Calculated properties

- ordered Cd0.75Zn0.25S (P-43m, No. 215), neutral S monovacancy, S-rich: r²SCAN+rVV10 defect formation energy 2.74 eV
- EuI3 (europium triiodide) (Cmcm, No. 63): r²SCAN+rVV10 (remark: the magnetic order is undecided) magnetization M 1.54 μB/atom
- trirutile magnesium bismuthate, (213) facet: r2SCAN meta-GGA valence band maximum below the vacuum level 6.31 eV
- TaOs3 (Pm-3m), (110) surface: r2SCAN meta-GGA work function φ 4.46 eV
- Sr-Ir compound Sr3Ir (R-3, No. 148): r²SCAN+rVV10 magnetization M 0.00 μB/atom
- TiNbB2 (Amm2): r2SCAN meta-GGA E_f -0.89 eV per atom
- Sc4Se3S (Cmmm): r²SCAN+rVV10 mean atomic volume 19.5 Å3/atom
- ordered NaI0.5Cl0.5 (R-3m, No. 166): r2SCAN meta-GGA incompressibility 21 GPa
- CaCrSi2O6 (C2/c, No. 15): r2SCAN meta-GGA mean atomic volume 11.5 Å3/atom
- Y2Si4CN6 (P21/c, No. 14): r2SCAN meta-GGA magnetization M 0.00 μB/atom
- ordered In0.5GaAl0.5O3 (C2/c, No. 15): HSE06 hybrid DFT E_f -2.14 eV per atom
- strontium titanium oxide (Sr2Ti3O8) (C2/m, No. 12), Hg at the Ti position: r²SCAN, against HSE06's band edges acceptor level above the VBM 1.41 eV, depth ΔE of the deepest defect level from the closer of Ec and Ev 1.58 eV
- tin telluride (Sn3Te4) (R-3m, No. 166): HSE06 hybrid DFT calculated band gap 0.00 eV
- BaSiP2 (C2/c, No. 15), gap: HSE06, wavelength: 589, thickness: 500: r2SCAN meta-GGA calculated Kane energy at the minimum direct band gap 0.00 eV
- chromium rhenium oxide (CrRe2O8) (P-3m1, No. 164), neutral O monovacancy, O-rich: r2SCAN meta-GGA defect formation energy 3.80 eV
- La6GaSi2 (Immm): r²SCAN+rVV10 shear elastic modulus 23 GPa, modulus of elasticity 58 GPa
- TiGeSi (Cmcm, No. 63), (130) facet: r2SCAN meta-GGA work function φ 4.26 eV
- SiB3 (triboron silicide) (Imma, No. 74): HSE06 hybrid DFT calculated minimum direct band gap 2.18 eV, calculated density 2.48 g/cm3, E_hull (compound itself excluded from the hull) -38 meV atom⁻¹ [observed: band gap 2.0 eV (diffuse reflectance), density 2.52 g/cm³ (orthorhombic)]
- potassium zinc scandium sulfide (KZnScS3) (Cmcm, No. 63), (011) facet: r2SCAN meta-GGA surface energy per unit area 0.46 J/m2
- barium ruthenium oxide (Ba2Ru7O18) (P-1, No. 2), Cl interstitial: r2SCAN meta-GGA interstitial chlorine binding energy -3.43 eV, effective volume of one added chlorine atom 19.6 Å^3, Δμ_tot of the cell upon incorporation of a single Cl atom 0.98 Bohr magnetons
- Ta2Ni7 (C2/m), (100) surface, no spin: r2SCAN meta-GGA work function φ 4.49 eV
- As2Te2S (R-3m, No. 166), neutral As monovacancy: r²SCAN+rVV10 net magnetic moment of the vacancy supercell relative to the pristine supercell 0.00 Bohr magnetons
- Rh2O3(II)-type diindium trioxide: r2SCAN meta-GGA calculated density 7.47 g/cm3, E_hull (compound itself excluded from the hull) 39 meV atom⁻¹, atomisation energy per atom 4.48 eV per atom [observed: In2O3 (Ia-3): density 7.2 g/cm³; In2O3 (cubic, Ia-3): cohesive energy 4.461 eV per atom (atomization energy at 0 K)]
- Fe-Pd compound Fe2Pd3 (Cmcm, No. 63): r2SCAN meta-GGA E_f -0.11 eV per atom